First-principles data

formula & space group & system & functional & remark & atomic volume [Å3/atom] & experiment \\
\hline
intermetallic CuAl₂ & Cmmm & - & r²SCAN & - & 14 & CuAl2 (I4/mcm): volume 14.96 Å³/atom (diffraction) \\
CoAuCu & P3m1 & +3% biaxial strain in the (11-20) plane & EAM (force field) & - & 14 & - \\
V2AlC MAX phase & P63/mmc & - & SCAN+rVV10 & - & 12 & - \\
BaMn2PbGe & Cmcm & - & r²SCAN & not the ground state & 26 & - \\
intermetallic BaSrPd₂Ga₂ & P3̄m1 & - & r2SCAN+SOC & - & 26 & - \\
Be₄SeS₃ & Amm2 & - & r²SCAN & - & 16 & - \\
BiSc₂AlN₄ (bismuth scandium aluminum nitride) & Pmmm & - & HSE06 & - & 12 & - \\
LiC2S2 & C2/m & - & HSE06 & - & 19 & - \\
zinc-blende ZnS & F-43m & +2% uniaxial strain along [001] & PBEsol & - & 19 & unstrained ZnS (F-43m): volume 19.84 Å³/atom (diffraction) \\
TeS2 & R-3m & +1.2% uniaxial strain along [11-20] & r2SCAN+D3(BJ) & - & 25 & - \\
KRbNaInF6 & F-43m & - & r2SCAN+D3(BJ) & - & 15 & - \\
TaCu2 & I4/mmm & - & HSE06 & - & 14 & - \\
intermetallic LuTiAl₆ & P6̄m2 & - & PBEsol & - & 17 & - \\
intermetallic AgAl₄ & R3̄m & uniaxially strained by -1% along [112̄0] & PET-OMAD-S (machine-learned potential) & - & 16 & - \\
intermetallic Ba₃Sr & I4/mmm & - & HSE03 & - & 65 & - \\
β-BeO & - & - & SevenNet-0 (machine-learned potential) & - & 7 & volume 6.97 Å³/atom (diffraction) \\
intermetallic Pd₃Zn & Pm3̄m & -0.75% biaxial strain parallel to (001) & HSE12 & - & 15 & - \\
Zr2AlN & R-3m & - & PBEsol & - & 16 & - \\
Na₂Mg₂AsBi & P4mm & - & HSE06 & - & 26 & - \\
LuInSe₂ (lutetium indium selenide) & R3m & - & PET-OMat-S (machine-learned potential) & - & 28 & - \\
K2AgRhH6 & P-3m1 & - & WC & - & 15 & - \\
MnZnSe₂ (manganese zinc selenide) & R3̄m & - & r²SCAN & not the ground state & 19 & - \\
Cd₃ZnS₂Se₂ & R3m & - & PBEsol & - & 20 & - \\
intermetallic Ti₃Ni & P4/mmm & - & OFR2 & - & 15 & - \\